Relaxed structures from a DFT study of Ce on Zr's site in Pb2ZrTiO6 (R3m)

They can include metastable forms and reference structures, such as a clean host or a free molecule. Learned potentials proposed many of the starting structures, and made any amorphous part.

A periodic cell (CeO36Pb12Ti6Zr5), relaxed in r2SCAN with forces of up to 0.31 eV/Å left:
60
Lattice="5.7339 -6.621 -4.7477 -2.867 8.2762 -4.7477 5.7339 6.621 4.7477" pbc="T T T"
O 4.084 2.362 -7.477
Ti 2.88 1.633 -6.21
O 5.644 -1.629 -5.33
O 1.475 5.802 -5.335
O 7.235 5.912 -5.285
O 4.16 0.799 -5.156
O 2.68 3.279 -5.242
O 4.358 5.78 -5.239
Pb 0.119 3.305 -4.852
Pb 3.014 -1.622 -4.85
Pb 5.853 3.241 -4.806
Zr 5.8 -0.021 -3.885
Zr 2.907 4.969 -3.908
Zr 8.627 4.96 -3.878
O 4.301 -0.965 -2.879
O 5.706 1.747 -2.889
O 1.219 4.239 -2.931
O 6.969 4.158 -2.913
O 7.154 8.999 -2.871
O 1.547 9.059 -2.856
O 7.279 -0.891 -2.825
O 4.248 3.988 -2.802
O 2.734 6.703 -2.839
O 8.446 6.67 -2.796
O 4.196 9.042 -2.8
Pb 5.482 -3.271 -2.497
Pb 8.794 1.636 -2.492
Pb 3.087 1.765 -2.539
Pb 0.182 6.528 -2.501
Pb 5.886 6.645 -2.478
Ti 2.811 -1.678 -1.523
Ti 8.548 -1.651 -1.502
Ti -0.011 3.328 -1.542
Ti 5.809 3.333 -1.507
Ti 2.899 8.28 -1.516
O 1.478 2.61 -0.698
O 3.017 -0.07 -0.599
O 4.417 2.406 -0.589
O 7.212 2.545 -0.567
O 1.371 7.453 -0.578
O 7.053 7.452 -0.571
O 8.69 0.024 -0.547
O 10.099 2.454 -0.515
O 5.64 4.958 -0.531
O 4.195 7.409 -0.487
O 2.706 9.936 -0.543
O 4.355 12.376 -0.489
Pb 11.231 -0.07 -0.065
Pb 5.569 -0.008 -0.11
Pb 3.046 5.089 -0.096
Ce 2.739 1.664 0.848
Zr 8.516 1.643 0.856
Zr 5.824 6.622 0.893
O 8.747 3.364 1.91
O 7.289 5.684 1.9
O 4.237 5.864 1.907
O 5.689 8.404 1.86
O 3.098 3.51 1.957
O 4.26 10.648 1.955
Pb 5.573 3.305 2.296

A periodic cell (CeO36Pb12Ti6Zr5, charge +2), relaxed in r2SCAN with forces of up to 0.13 eV/Å left:
60
Lattice="5.7339 -6.621 -4.7477 -2.867 8.2762 -4.7477 5.7339 6.621 4.7477" pbc="T T T"
O 4.176 2.336 -7.29
Ti 2.853 1.582 -6.157
O 5.63 -1.595 -5.343
O 1.498 5.748 -5.323
O 7.226 5.967 -5.216
O 2.696 3.251 -5.127
O 4.366 5.817 -5.143
O 4.05 0.769 -5.023
Pb 3.062 -1.706 -4.866
Pb 5.858 3.17 -4.914
Pb 0.146 3.283 -4.853
Zr 5.824 -0.054 -3.914
Zr 8.637 4.95 -3.915
Zr 2.912 4.941 -3.836
O 6.951 4.147 -2.941
O 1.192 4.263 -2.895
O 2.596 6.837 -2.882
O 7.185 9.082 -2.854
O 4.353 -0.951 -2.817
O 7.321 -0.853 -2.811
O 5.636 1.739 -2.849
Pb 3.147 1.63 -2.694
O 8.414 6.644 -2.741
O 4.187 9.013 -2.702
O 4.154 3.995 -2.569
Pb 0.107 6.403 -2.57
Pb 5.412 -3.452 -2.509
Pb 8.757 1.584 -2.465
Pb 5.922 6.633 -2.505
Ti 5.889 3.401 -1.589
Ti 2.836 -1.691 -1.511
Ti 8.553 -1.72 -1.492
Ti -0.037 3.282 -1.524
Ti 2.979 8.196 -1.457
O 1.238 7.611 -0.664
O 2.589 9.953 -0.663
O 7.222 2.549 -0.602
O 1.463 2.671 -0.601
O 6.966 7.527 -0.555
O 3.098 -0.106 -0.514
O 8.714 0.039 -0.536
O 10.074 2.5 -0.472
O 5.728 4.976 -0.532
Pb 5.647 -0.303 -0.429
O 4.395 2.504 -0.405
O 4.124 7.368 -0.382
O 4.376 12.399 -0.445
Pb 11.126 -0.09 -0.081
Pb 3.08 4.945 -0.073
O 4.888 1.695 0.72
Ce 2.61 1.588 0.845
Zr 8.433 1.615 0.882
Zr 5.833 6.604 0.933
O 8.703 3.364 1.923
O 4.295 5.749 1.939
O 5.692 8.386 1.928
O 7.337 5.754 1.957
O 4.228 10.648 1.972
O 3.038 3.389 2.059
Pb 5.655 3.452 2.285

A periodic cell (CeO36Pb12Ti6Zr5, charge +4), relaxed in r2SCAN with forces of up to 0.16 eV/Å left:
60
Lattice="5.7339 -6.621 -4.7477 -2.867 8.2762 -4.7477 5.7339 6.621 4.7477" pbc="T T T"
O 4.118 2.298 -7.417
Ti 2.858 1.596 -6.154
O 5.867 -1.607 -5.327
O 1.319 5.58 -5.346
O 7.145 5.783 -5.279
O 4.244 5.966 -5.156
O 4.076 0.686 -5.102
O 2.853 3.246 -5.124
Pb 5.809 3.144 -4.896
Pb 0.158 3.352 -4.907
Zr 5.771 -0.056 -3.895
Zr 8.625 4.957 -3.85
Zr 2.887 4.954 -3.821
O 7.047 3.935 -3.023
O 5.493 1.708 -2.852
O 1.257 4.116 -2.903
O 2.504 6.811 -2.859
O 4.206 8.798 -2.886
O 4.355 -1.183 -2.849
O 1.668 -0.708 -2.813
O 7.427 -0.679 -2.838
O 8.341 6.646 -2.768
O 7.153 9.159 -2.778
O 8.287 -3.211 -2.72
Pb 2.992 1.73 -2.712
O 4.221 4.091 -2.57
Pb 5.634 -3.456 -2.487
Pb 8.6 1.579 -2.523
Pb 0.074 6.355 -2.512
Pb 5.876 6.656 -2.485
Ti 5.894 3.405 -1.607
Ti 8.535 -1.75 -1.476
Ti 2.954 -1.595 -1.533
Ti -0.056 3.23 -1.494
Ti 2.987 8.159 -1.479
O 2.775 10.048 -0.888
O 7.187 2.358 -0.717
O 8.805 0.02 -0.605
O 1.481 2.534 -0.597
O 6.041 4.987 -0.623
O 1.291 7.702 -0.582
O 3.202 -0.074 -0.52
O 6.985 7.598 -0.51
O 4.196 12.553 -0.526
O 4.132 7.303 -0.396
Pb 5.854 -0.103 -0.261
O 10.067 2.628 -0.324
O 4.462 2.723 -0.224
Pb 11.21 -0.055 -0.055
Pb 2.883 4.867 -0.091
Pb 8.66 4.916 -0.134
Ce 2.714 1.573 0.903
Zr 8.487 1.611 0.859
Zr 5.834 6.623 0.905
O 5.027 2.134 0.978
O 4.564 5.227 1.849
O 8.002 3.342 1.905
O 4.311 10.741 1.994
O 5.56 8.284 2.051
Pb 5.863 3.575 2.494

A periodic cell (CeO36Pb12Ti6Zr5, charge -2), relaxed in r2SCAN with forces of up to 0.13 eV/Å left:
60
Lattice="5.7339 -6.621 -4.7477 -2.867 8.2762 -4.7477 5.7339 6.621 4.7477" pbc="T T T"
O 3.919 2.637 -7.561
Ti 2.855 1.646 -6.266
O 5.495 -1.652 -5.266
O 4.359 0.975 -5.288
O 2.613 3.298 -5.254
O 4.37 5.655 -5.283
O 1.516 5.942 -5.309
O 7.263 5.986 -5.297
Pb 2.9 -1.637 -4.853
Pb 0.039 3.321 -4.851
Pb 5.767 3.301 -4.807
Zr 5.746 -0.005 -3.894
Zr 2.88 4.947 -3.896
Zr 8.606 4.974 -3.909
O 3.023 -3.206 -2.88
O 4.077 -0.675 -2.862
O 5.926 1.782 -2.936
O 4.254 3.895 -2.869
O 1.192 4.325 -2.89
O 6.949 4.29 -2.898
O 8.725 6.717 -2.863
O 7.088 -0.997 -2.783
O 3.11 6.663 -2.842
O 1.473 8.708 -2.778
O 7.043 8.868 -2.799
O 4.099 9.249 -2.845
Pb 5.782 -3.282 -2.463
Pb 2.948 1.665 -2.5
Pb 8.677 1.668 -2.484
Pb 5.753 6.639 -2.473
Pb 0.047 6.586 -2.447
Ti -0.01 3.324 -1.556
Ti 2.879 -1.679 -1.547
Ti 8.621 -1.635 -1.512
Ti 5.785 3.323 -1.544
Ti 2.892 8.281 -1.523
O 4.489 2.251 -0.671
O 1.496 2.705 -0.665
O 2.563 -0.067 -0.628
O 7.263 2.669 -0.557
O 4.381 12.205 -0.561
O 8.374 0.023 -0.512
O 10.119 2.314 -0.529
O 5.51 4.945 -0.528
O 1.536 7.221 -0.522
O 7.237 7.265 -0.51
O 4.391 7.55 -0.548
O 2.658 9.895 -0.493
Pb 5.82 -0.056 -0.084
Pb 2.912 5.056 -0.097
Zr 8.606 1.659 0.85
Zr 5.75 6.629 0.85
Ce 2.889 1.655 0.863
O 3.045 3.579 1.915
O 7.082 5.509 1.888
O 4.075 6.01 1.905
O 5.838 8.393 1.864
O 4.23 10.578 1.924
Pb 5.819 3.356 2.28
Pb 5.718 6.644 4.672

A periodic cell (CeO36Pb12Ti6Zr5, charge -2, atomic moments summing to 1.8 μB), relaxed in r2SCAN with forces of up to 0.11 eV/Å left:
60
Lattice="5.7339 -6.621 -4.7477 -2.867 8.2762 -4.7477 5.7339 6.621 4.7477" pbc="T T T"
O 3.008 0.097 -7.606
O 3.892 2.645 -7.586
Ti 2.873 1.652 -6.264
O 5.577 -1.649 -5.262
O 4.377 1 -5.286
O 2.631 3.313 -5.261
O 4.322 5.727 -5.26
O 7.225 5.919 -5.27
O 1.461 5.963 -5.234
Pb 0.066 3.328 -4.825
Pb 5.837 3.308 -4.809
Zr 5.702 0.001 -3.895
Zr 2.909 4.945 -3.881
Zr 8.632 4.963 -3.881
O 6.024 1.802 -2.969
O 0.168 1.752 -2.859
O 4.293 3.901 -2.86
O 1.226 4.307 -2.887
O 6.994 4.279 -2.863
O 7.12 -0.879 -2.775
O 4.095 -0.695 -2.84
O 3.117 6.651 -2.813
O 7.023 8.848 -2.752
O 4.114 9.248 -2.827
O 1.493 8.689 -2.735
Pb 5.892 -3.314 -2.468
Pb 8.521 1.616 -2.494
Pb 2.844 1.685 -2.498
Pb 0.121 6.549 -2.455
Pb 5.786 6.649 -2.463
Ti 2.913 -1.684 -1.54
Ti 8.639 -1.643 -1.504
Ti -0.042 3.31 -1.514
Ti 5.769 3.333 -1.54
Ti 2.902 8.274 -1.512
O 2.493 -0.066 -0.666
O 4.522 2.223 -0.72
O 1.531 2.729 -0.687
O 7.29 2.651 -0.567
O 4.342 12.212 -0.578
O 8.399 0.048 -0.512
O 10.18 2.341 -0.458
O 5.558 4.923 -0.532
O 1.556 7.2 -0.515
O 7.264 7.235 -0.501
O 4.419 7.542 -0.546
O 2.668 9.866 -0.446
Pb 5.87 -0.091 -0.07
Pb 8.545 4.988 -0.089
Pb 2.8 5.058 -0.072
Ce 2.94 1.639 0.86
Zr 8.633 1.654 0.871
Zr 5.709 6.634 0.86
O 7.089 5.488 1.84
O 8.708 3.402 1.899
O 4.123 5.923 1.927
O 4.282 10.586 1.939
O 2.824 3.565 1.958
Pb 5.903 3.364 2.271
Pb 5.748 6.613 4.682

A periodic cell (CeO36Pb12Ti6Zr5, charge -1, atomic moments summing to 0.9 μB), relaxed in r2SCAN:
60
Lattice="5.7339 -6.621 -4.7477 -2.867 8.2762 -4.7477 5.7339 6.621 4.7477" pbc="T T T"
O 3.02 0.084 -7.596
O 3.895 2.617 -7.547
Ti 2.863 1.659 -6.244
O 5.513 -1.64 -5.302
O 4.345 0.992 -5.271
O 2.611 3.305 -5.267
O 4.367 5.671 -5.297
O 1.495 5.951 -5.299
O 7.248 5.984 -5.278
Pb 5.757 3.292 -4.784
Zr 5.73 -0.004 -3.883
Zr 2.879 4.956 -3.88
Zr 8.604 4.972 -3.884
O 3.054 -3.219 -2.877
O 4.101 -0.711 -2.865
O 0.164 1.783 -2.885
O 5.968 1.775 -2.94
O 4.27 3.895 -2.882
O 1.203 4.333 -2.895
O 6.97 4.264 -2.889
O 7.112 -0.985 -2.812
O 3.131 6.662 -2.844
O 1.515 8.701 -2.791
O 7.045 8.85 -2.813
O 4.121 9.234 -2.835
Pb 5.73 -3.288 -2.457
Pb 8.619 1.635 -2.494
Pb 2.904 1.678 -2.505
Pb 0.047 6.563 -2.46
Pb 5.739 6.655 -2.477
Ti 2.872 -1.678 -1.538
Ti 8.609 -1.652 -1.508
Ti -0.032 3.325 -1.526
Ti 5.775 3.326 -1.523
Ti 2.867 8.286 -1.501
O 2.555 -0.078 -0.663
O 4.491 2.257 -0.699
O 1.499 2.744 -0.68
O 7.259 2.661 -0.555
O 4.384 7.547 -0.556
O 4.369 12.215 -0.58
O 8.399 0.036 -0.545
O 10.135 2.337 -0.535
O 5.527 4.934 -0.541
O 1.538 7.233 -0.537
O 7.234 7.271 -0.533
O 2.667 9.891 -0.507
Pb 5.81 -0.05 -0.058
Pb 8.593 4.988 -0.09
Pb 2.89 5.065 -0.077
Pb 5.755 9.945 -0.09
Zr 8.596 1.649 0.865
Ce 2.877 1.653 0.886
Zr 5.736 6.647 0.861
O 3.09 3.605 1.93
O 7.095 5.5 1.85
O 4.111 6.014 1.922
O 4.259 10.573 1.9
Pb 5.803 3.37 2.267
Pb 5.683 6.605 4.696

A periodic cell (CeO36Pb12Ti6Zr5, charge +1, atomic moments summing to 0.9 μB), relaxed in r2SCAN with forces of up to 0.13 eV/Å left:
60
Lattice="5.7339 -6.621 -4.7477 -2.867 8.2762 -4.7477 5.7339 6.621 4.7477" pbc="T T T"
O 4.048 2.437 -7.492
Ti 2.889 1.616 -6.21
O 5.619 -1.634 -5.325
O 2.653 3.286 -5.255
O 1.497 5.822 -5.338
O 7.262 5.932 -5.294
O 4.203 0.842 -5.173
O 4.381 5.744 -5.234
Pb 3.029 -1.644 -4.843
Pb 5.823 3.248 -4.79
Pb 0.096 3.304 -4.84
Pb 8.35 8.212 -4.79
Zr 5.806 -0.037 -3.873
Zr 2.913 4.953 -3.905
Zr 8.628 4.963 -3.868
O 4.262 -0.909 -2.882
O 5.749 1.747 -2.895
O 6.965 4.176 -2.909
O 1.205 4.256 -2.921
O 7.133 8.974 -2.867
O 3.038 -3.256 -2.848
O 7.264 -0.916 -2.807
O 4.254 3.964 -2.807
O 2.774 6.69 -2.843
O 8.504 6.682 -2.799
O 1.527 8.997 -2.835
O 4.172 9.06 -2.817
Pb 5.484 -3.341 -2.478
Pb 8.781 1.618 -2.488
Pb 3.104 1.709 -2.533
Pb 0.191 6.529 -2.491
Pb 5.845 6.663 -2.465
Ti 2.826 -1.688 -1.522
Ti 8.547 -1.655 -1.499
Ti -0.002 3.318 -1.539
Ti 5.811 3.331 -1.506
Ti 2.9 8.285 -1.496
O 1.491 2.624 -0.682
O 2.986 -0.075 -0.598
O 4.432 2.372 -0.602
O 7.231 2.562 -0.573
O 1.405 7.409 -0.571
O 7.087 7.414 -0.572
O 8.663 0.022 -0.55
O 10.108 2.421 -0.524
O 5.619 4.947 -0.523
O 4.239 7.43 -0.513
O 2.709 9.932 -0.54
O 4.376 12.335 -0.498
Pb 5.565 -0.035 -0.077
Pb 3.055 5.09 -0.095
Zr 8.514 1.637 0.855
Ce 2.771 1.664 0.861
Zr 5.827 6.62 0.897
O 3.134 3.525 1.946
O 7.259 5.651 1.918
O 4.224 5.896 1.903
O 5.738 8.41 1.858
O 4.256 10.629 1.962
Pb 5.595 3.342 2.316

A periodic cell (CeO36Pb12Ti6Zr5, charge +3, atomic moments summing to 0.9 μB), relaxed in r2SCAN with forces of up to 0.40 eV/Å left:
60
Lattice="5.7339 -6.621 -4.7477 -2.867 8.2762 -4.7477 5.7339 6.621 4.7477" pbc="T T T"
O 4.153 2.368 -7.301
Pb 2.56 4.744 -7.262
Ti 2.854 1.565 -6.165
O 5.622 -1.604 -5.323
O 1.496 5.765 -5.32
O 7.23 5.965 -5.222
O 2.674 3.26 -5.142
O 4.339 5.852 -5.13
O 4.061 0.801 -5.011
Pb 3.057 -1.764 -4.895
Pb 5.855 3.168 -4.933
Pb 0.138 3.263 -4.858
Zr 5.83 -0.061 -3.914
Zr 8.651 4.965 -3.896
Zr 2.905 4.909 -3.825
O 6.959 4.164 -2.972
O 1.185 4.255 -2.88
O 2.591 6.822 -2.867
O 7.176 9.094 -2.862
O 4.338 -0.865 -2.762
O 7.332 -0.865 -2.815
O 5.655 1.744 -2.836
Pb 3.16 1.558 -2.741
O 8.433 6.652 -2.734
O 4.19 8.999 -2.698
O 4.172 3.996 -2.579
Pb 0.122 6.401 -2.56
Pb 8.748 1.637 -2.46
Pb 5.91 6.633 -2.515
Ti 5.912 3.406 -1.635
Ti 2.861 -1.689 -1.531
Ti 8.524 -1.71 -1.494
Ti -0.014 3.267 -1.518
Ti 2.979 8.186 -1.457
O 7.286 2.587 -0.652
O 1.24 7.606 -0.66
O 2.579 9.965 -0.689
O 8.719 0.037 -0.55
O 1.464 2.658 -0.561
O 6.968 7.527 -0.557
O 3.085 -0.12 -0.459
O 10.087 2.486 -0.476
O 5.734 4.966 -0.548
O 4.346 12.365 -0.513
Pb 5.64 -0.376 -0.427
O 4.446 2.525 -0.383
O 4.116 7.348 -0.371
Pb 11.124 -0.041 -0.092
Pb 3.088 4.959 -0.1
O 5.035 1.844 0.713
Ce 2.635 1.585 0.863
Zr 8.411 1.614 0.876
Zr 5.842 6.596 0.918
O 8.714 3.381 1.893
O 4.336 5.637 1.921
O 5.7 8.365 1.936
O 7.33 5.747 1.964
O 4.216 10.63 1.983
O 3.024 3.341 2.109
Pb 5.611 3.523 2.398

A periodic cell (CeO36Pb12Ti6Zr5, charge +4), relaxed in r2SCAN with forces of up to 0.29 eV/Å left:
60
Lattice="5.7339 -6.621 -4.7477 -2.867 8.2762 -4.7477 5.7339 6.621 4.7477" pbc="T T T"
O 3.185 0.011 -7.505
O 3.889 2.618 -7.546
Ti 2.925 1.594 -6.22
O 4.414 5.565 -5.36
O 5.449 -1.66 -5.325
O 2.539 3.237 -5.274
O 7.262 6.08 -5.322
O 1.528 5.952 -5.213
O 4.34 1.067 -5.143
Pb 5.742 3.302 -4.876
Zr 5.782 -0.038 -3.921
Zr 2.885 4.825 -3.905
Zr 8.539 5.036 -3.905
O 6.457 1.834 -2.962
O 7.081 -1.139 -2.881
O 0.275 1.81 -2.875
O 4.283 3.662 -2.927
O 6.704 4.77 -2.883
O 3.589 6.563 -2.908
O 6.84 8.456 -2.904
O 1.505 8.628 -2.868
O 4.042 9.31 -2.862
O 3.066 -3.263 -2.792
O 4.17 -0.676 -2.798
O 1.173 4.35 -2.846
Pb 0.044 6.548 -2.569
Pb 5.684 -3.26 -2.519
Pb 2.871 1.527 -2.542
Pb 5.699 6.649 -2.265
Pb 8.587 1.675 -2.25
Ti 2.893 -1.688 -1.462
Ti 8.54 -1.687 -1.521
Ti 0.025 3.28 -1.495
Ti 5.689 3.358 -1.514
Ti 2.854 8.348 -1.495
O 8.264 0.089 -0.652
O 10.13 2.206 -0.552
O 4.532 2.256 -0.625
O 7.337 2.747 -0.627
O 1.599 7.207 -0.602
O 7.209 7.156 -0.591
O 4.494 7.641 -0.64
O 2.647 -0.057 -0.538
O 1.449 2.722 -0.517
O 5.439 4.96 -0.515
O 2.593 9.913 -0.543
O 4.409 12.225 -0.461
Pb 5.764 -0.107 -0.152
Pb 2.851 5.059 -0.166
Pb 8.612 4.959 -0.112
Pb 5.726 9.923 -0.149
Zr 8.526 1.632 0.907
Ce 2.886 1.654 0.912
Zr 5.747 6.686 0.931
O 3.888 6.421 1.849
O 3.262 3.622 1.863
O 3.862 10.19 1.931
O 7.089 5.584 1.963
Pb 5.817 3.367 2.253
Pb 5.68 6.597 4.635

A periodic cell (CeO36Pb12Ti6Zr5, charge +2), relaxed in r2SCAN with forces of up to 0.17 eV/Å left:
60
Lattice="5.7339 -6.621 -4.7477 -2.867 8.2762 -4.7477 5.7339 6.621 4.7477" pbc="T T T"
O 3.147 0.104 -7.604
O 3.779 2.67 -7.603
Ti 2.896 1.608 -6.238
O 5.548 -1.648 -5.258
O 2.545 3.248 -5.277
O 4.383 5.61 -5.346
O 7.243 5.979 -5.314
O 4.346 1.027 -5.249
O 1.503 5.993 -5.212
Pb 5.743 3.394 -4.836
Zr 5.749 0.037 -3.885
Zr 2.89 4.872 -3.925
Zr 8.633 5.023 -3.884
O 7.138 -0.995 -2.85
O 0.188 1.777 -2.86
O 6.096 1.866 -2.928
O 4.232 3.771 -2.903
O 6.766 4.692 -2.902
O 3.588 6.637 -2.903
O 6.801 8.454 -2.892
O 3.105 -3.276 -2.809
O 4.161 -0.707 -2.817
O 1.262 4.354 -2.835
O 1.519 8.601 -2.844
O 4.044 9.35 -2.827
Pb 5.73 -3.217 -2.552
Pb 8.607 1.586 -2.5
Pb 2.814 1.651 -2.509
Pb 0.014 6.463 -2.5
Pb 5.72 6.607 -2.256
Ti 2.897 -1.683 -1.508
Ti 8.591 -1.666 -1.516
Ti -0.046 3.301 -1.478
Ti 5.703 3.272 -1.525
Ti 2.867 8.339 -1.469
O 2.597 -0.064 -0.592
O 8.371 0.028 -0.602
O 4.469 2.288 -0.597
O 1.508 2.692 -0.601
O 7.262 2.715 -0.572
O 5.443 5.002 -0.614
O 7.235 7.146 -0.605
O 1.611 7.226 -0.551
O 4.49 7.635 -0.593
O 4.368 12.228 -0.566
O 10.169 2.318 -0.454
O 2.626 9.879 -0.445
Pb 5.812 -0.098 -0.108
Pb 11.341 -0.043 -0.118
Pb 2.828 4.968 -0.13
Pb 8.624 4.966 -0.092
Pb 5.724 9.941 -0.099
Ce 2.843 1.576 0.906
Zr 8.509 1.651 0.856
Zr 5.731 6.623 0.927
O 3.044 3.458 1.91
O 7.148 5.517 1.857
O 4.12 5.931 1.895
O 4.236 10.596 1.959
Pb 5.785 3.408 2.245

A periodic cell (CeO36Pb12Ti6Zr5), relaxed in r2SCAN:
60
Lattice="5.7339 -6.621 -4.7477 -2.867 8.2762 -4.7477 5.7339 6.621 4.7477" pbc="T T T"
O 4.036 2.522 -7.576
Ti 2.889 1.628 -6.236
O 5.664 -1.654 -5.306
O 4.34 0.914 -5.276
O 2.744 3.312 -5.309
O 4.315 5.768 -5.292
O 1.456 5.853 -5.289
O 7.221 5.895 -5.291
Pb 0.049 3.333 -4.788
Pb 5.78 3.268 -4.769
Pb 2.951 8.21 -4.782
Zr 5.714 -0.031 -3.88
Zr 2.904 4.941 -3.862
Zr 8.622 4.957 -3.862
O 5.92 1.754 -2.928
O 4.344 3.945 -2.868
O 1.287 4.208 -2.888
O 7.044 4.171 -2.873
O 7.224 -0.881 -2.843
O 4.162 -0.808 -2.848
O 2.984 6.671 -2.849
O 8.683 6.704 -2.844
O 1.525 8.849 -2.791
O 7.142 8.916 -2.839
O 4.186 9.091 -2.845
Pb 8.517 1.596 -2.466
Pb 2.887 1.68 -2.48
Pb 5.729 -3.344 -2.425
Pb 0.103 6.521 -2.447
Pb 5.754 6.685 -2.441
Ti 2.888 -1.688 -1.518
Ti 8.607 -1.668 -1.492
Ti -0.04 3.291 -1.5
Ti 5.781 3.337 -1.515
Ti 2.88 8.295 -1.484
O 2.7 -0.046 -0.639
O 8.503 0.022 -0.563
O 4.441 2.329 -0.647
O 1.492 2.612 -0.647
O 7.25 2.566 -0.574
O 4.351 7.452 -0.555
O 4.331 12.301 -0.579
O 10.119 2.399 -0.505
O 5.682 4.938 -0.547
O 1.52 7.3 -0.543
O 7.214 7.351 -0.536
O 2.771 9.892 -0.504
Pb 8.557 4.957 -0.06
Pb 2.855 5.095 -0.059
Pb 11.413 -0.027 -0.032
Zr 8.599 1.645 0.88
Ce 2.888 1.653 0.871
Zr 5.734 6.645 0.877
O 8.694 3.392 1.887
O 2.916 3.51 1.939
O 7.169 5.573 1.857
O 4.198 5.827 1.91
O 5.843 8.386 1.884
O 4.353 10.654 1.904
Pb 5.783 3.448 2.299

A periodic cell (CeO36Pb12Ti6Zr5, charge +4), relaxed in HSE06:
60
Lattice="5.7339 -6.621 -4.7477 -2.867 8.2762 -4.7477 5.7339 6.621 4.7477" pbc="T T T"
O 4.116 2.314 -7.427
Pb 2.74 4.832 -7.192
Ti 2.883 1.614 -6.143
O 1.3 5.591 -5.359
O 5.839 -1.615 -5.332
O 7.112 5.764 -5.282
O 4.226 5.959 -5.174
O 4.088 0.717 -5.113
O 2.845 3.254 -5.14
Pb 5.84 3.119 -4.864
Pb 0.155 3.361 -4.855
Pb 2.934 -1.687 -4.849
Pb 8.313 8.23 -4.776
Zr 5.781 -0.073 -3.879
Zr 2.895 4.941 -3.799
Zr 8.629 4.978 -3.849
O 7.066 3.939 -3.011
O 7.434 -0.695 -2.858
O 5.52 1.69 -2.87
O 1.276 4.119 -2.901
O 4.196 8.789 -2.903
O 4.354 -1.173 -2.843
O 1.715 -0.675 -2.846
O 8.346 6.655 -2.787
O 2.529 6.793 -2.848
O 7.139 9.176 -2.807
Pb 3.024 1.721 -2.703
O 4.241 4.07 -2.608
Pb 8.591 1.583 -2.488
Pb 0.097 6.349 -2.478
Pb 5.9 6.666 -2.459
Ti 5.912 3.421 -1.598
Ti 8.518 -1.772 -1.452
Ti 2.942 -1.571 -1.511
Ti -0.07 3.226 -1.486
Ti 2.998 8.14 -1.467
O 2.768 10.04 -0.914
O 7.173 2.363 -0.723
O 8.771 0.006 -0.606
O 1.449 2.54 -0.591
O 6.042 4.983 -0.64
O 1.313 7.679 -0.586
O 4.167 12.558 -0.559
O 3.162 -0.081 -0.507
O 7.017 7.587 -0.523
O 10.043 2.614 -0.384
O 4.147 7.317 -0.409
Pb 5.854 -0.13 -0.216
O 4.456 2.715 -0.229
Pb 2.895 4.881 -0.04
Ce 2.674 1.604 0.884
Zr 8.461 1.612 0.868
Zr 5.866 6.639 0.916
O 4.971 2.138 0.963
O 4.636 5.208 1.841
O 7.955 3.34 1.875
O 4.331 10.746 1.946
O 2.567 3.426 2.02
O 5.587 8.298 2.027
Pb 5.846 3.536 2.495

A periodic cell (CeO36Pb12Ti6Zr5, charge +2), relaxed in HSE06:
60
Lattice="5.7339 -6.621 -4.7477 -2.867 8.2762 -4.7477 5.7339 6.621 4.7477" pbc="T T T"
O 4.17 2.336 -7.324
Ti 2.88 1.599 -6.152
O 5.632 -1.606 -5.344
O 1.485 5.762 -5.331
O 4.352 5.83 -5.16
O 7.208 5.944 -5.235
O 2.703 3.261 -5.147
O 4.071 0.798 -5.049
Pb 5.888 3.144 -4.873
Pb 3.056 -1.7 -4.81
Pb 0.153 3.286 -4.807
Pb 8.229 8.166 -4.805
Zr 5.832 -0.065 -3.905
Zr 8.644 4.954 -3.906
Zr 2.919 4.937 -3.826
O 5.647 1.728 -2.86
O 6.981 4.125 -2.925
O 1.213 4.261 -2.896
O 2.606 6.832 -2.885
O 7.163 9.077 -2.867
O 4.338 -0.935 -2.836
O 7.318 -0.853 -2.817
O 8.413 6.651 -2.768
Pb 3.193 1.633 -2.694
O 4.158 9.022 -2.729
O 4.192 3.994 -2.621
Pb 5.383 -3.435 -2.471
Pb 0.134 6.386 -2.534
Pb 5.946 6.629 -2.466
Pb 8.75 1.579 -2.43
Ti 5.909 3.413 -1.576
Ti 2.819 -1.677 -1.485
Ti 8.539 -1.74 -1.483
Ti -0.052 3.276 -1.519
Ti 2.995 8.191 -1.446
O 1.272 7.588 -0.652
O 2.601 9.94 -0.661
O 7.2 2.536 -0.6
O 1.42 2.65 -0.607
O 7.009 7.512 -0.553
O 3.069 -0.109 -0.518
O 8.702 0.031 -0.541
O 10.049 2.501 -0.519
O 5.751 4.975 -0.545
O 4.364 12.396 -0.468
Pb 5.644 -0.301 -0.374
O 4.379 2.512 -0.418
O 4.154 7.38 -0.415
Pb 3.083 4.966 -0.009
O 4.819 1.72 0.692
Ce 2.571 1.611 0.824
Zr 8.428 1.611 0.897
Zr 5.849 6.617 0.939
O 8.699 3.366 1.908
O 4.3 5.753 1.912
O 5.7 8.393 1.908
O 4.262 10.664 1.933
O 2.999 3.41 2.036
O 7.331 5.744 1.955
Pb 5.648 3.435 2.3
